Simulation summary

Crystal, Space group, System, Method, Remark, Result, lab value
bismuth oxyselenide, "I4/mmm, #139", [100]–[001] shear strain: +1.2%, PBEsol, -, lowest optical phonon at the zone centre (negative if imaginary) 54.36 cm⁻¹; mean lattice thermal conductivity at 300 K 2.682 W/(m K); lattice thermal conductivity across the c axis at 300 K 3.235 W/(m K); lattice thermal conductivity along the c axis at 300 K 1.574 W/(m K); mean lattice thermal conductivity at 300 K with a single isotope of each element 2.700 W/(m K), "unstrained Bi2O2Se (I4/mmm): thermal conductivity 1 W/(m K) (polycrystal, 295 K, measured total); unstrained Bi2O2Se (I4/mmm): thermal conductivity 1.74 W/(m K) (single crystal, in the basal plane, 300 K, frequency-domain thermoreflectance), thermal conductivity 0.92 W/(m K) (single crystal, along c, 300 K, frequency-domain thermoreflectance)"
ordered Al0.5Ga0.5Te0.25Se0.5S0.25, "Pm, #6", -, HSE06+D3(BJ), -, bulk modulus 35 GPa, -
intermetallic AuInSn, "F-43m, #216", -, HSE06, -, density of states within about 0.2 eV of the Fermi level 0.282 states/eV per atom; mean Fermi velocity 12.79 10⁵ m/s, -
ordered GaP0.6Sb0.4, "Imm2, #44", -, PET-OMAD-S (machine-learned potential), -, elastic Debye temperature 311.8 K, -
L12 Fe3Ge, -, -2% uniaxial deformation along [111], r2SCAN, without LO-TO splitting, highest zone-center phonon frequency 306 cm⁻¹, -
ordered In0.25Ga0.5Al0.25Sb, "P-42m, #111", -, DD-RSH-CAM, -, calculated band gap 0.71 eV, -
Ga3NAs2, "I-4m2, #119", (001) plane strained biaxially by +1%, PET-OMat-S (machine-learned potential), -, "energy relative to the unstrained cell 1.646 meV/atom; mean in-plane stress, positive in tension 1.370 GPa", -
Rb2Zn2OSe2, "C2/m, #12", -1% uniaxial deformation along [100], PET-OMat-S+D3(BJ) (machine-learned potential), -, volume 23.6 Å³ per atom, -